We ran rSCAN on Al3Zr [P4/mmm] and found that its calculated E_gap is 0.00 eV. In experiments on Al3Zr (tetragonal, I4/mmm), the band gap is 0 eV (a metal, no gap). We ran DD-PBE0 on AlAuS2 [Ibam] and found that its calculated E_gap is 2.14 eV. We ran r2SCAN+D3(BJ)-ATM on zinc germanate (Zn2GeO4) [I-42m] and found that its calculated E_gap is 2.65 eV. Experiment gives Zn2GeO4 (R-3) a band gap of 4.4 eV (powder, diffuse reflectance). We ran DFT-HSE06 on AsB3O6 [C2] and found that its calculated E_gap is 6.16 eV. We ran GW (G0W0@HSE06) on kesterite SnZnAg2Te4 (+2.25% biaxial strain parallel to (001), zero out-of-plane strain) and found that its calculated E_gap is 0.89 eV. When Ba2ZrTiN4 [I-4] is calculated with mBJ, the calculated E_gap is 2.80 eV. We ran DFT-HSE06 on Ba3STe2 [P-3m1] and found that its calculated E_gap is 2.35 eV. We ran DD-RSH-CAM on lithium hexafluorogermanate (Li2GeF6) [P-31m] and found that its calculated E_gap is 13.79 eV. When hcp magnesium (-3.6% [11-20] uniaxial strain, lateral dimensions fixed) is calculated with MS-B86bl, the calculated E_gap is 0.00 eV. As measured, unstrained Mg (P63/mmc) has a band gap of 0 eV (a metal, no gap). When iodine trichloride (ICl3) [P-1] (pressurized to 4 GPa) is calculated with HISS, the calculated E_gap is 3.09 eV. We ran DFT-HSE06 on ZnCuPdLa [R3m] (-3.6% biaxial strain parallel to (11-20), zero out-of-plane strain) and found that its calculated E_gap is 0.00 eV. We ran TASK on HfS2 [R-3m] and found that its calculated E_gap is 1.84 eV. As measured, HfS2 (P-3m1) has a band gap of 1.9 eV. When TiYN2 [R-3m] is calculated with WC, the calculated E_gap is 0.00 eV. We ran vdW-DF2 on MgZn3Se4 [Pm] and found that its calculated E_gap is 0.92 eV. We ran DD-RSH-CAM on NbS2F2 [P-1] and found that its calculated E_gap is 3.54 eV. We ran DFT-HSE06 on NbFeCoSi [F-43m] and found that its calculated E_gap is 0.00 eV. When ordered TiS1.5Te0.5 [Pmn2_1] is calculated with DFT (LDA), the calculated E_gap is 0.00 eV. We ran rev-vdW-DF2 on TaNS [R-3m] and found that its calculated E_gap is 0.70 eV. When Al3PdSr [I4mm] (+1.12% shear deformation between [001] and [110]) is calculated with DFT-HSE06, the calculated E_gap is 0.00 eV. We ran vdW-DF3-opt2 on ordered YInSe2.5S0.5 [Cm] (uniaxial strain ε = -4.5% along [001]) and found that its calculated E_gap is 0.36 eV. When ordered In0.25Ga0.5Al0.25P [I-4] is calculated with evGW@r2SCAN, the calculated E_gap is 2.48 eV. When FeRh3Al2 [P4/mmm] (+3% uniaxial strain along [100], other dimensions held) is calculated with HISS, the calculated E_gap is 0.00 eV. When ordered In0.6Al0.4As0.2Sb0.8 [R3m] is calculated with DFT-HSE06, the calculated E_gap is 0.34 eV. When BaNd3N [Pm-3m] is calculated with HISS, the calculated E_gap is 0.00 eV.